ZrF4 (P42/m): calculated and measured properties

Volume. Measurements give 12.04 Å³/atom (293 K, diffraction). Calculations give 12.11 Å³/atom with DFT (r2SCAN).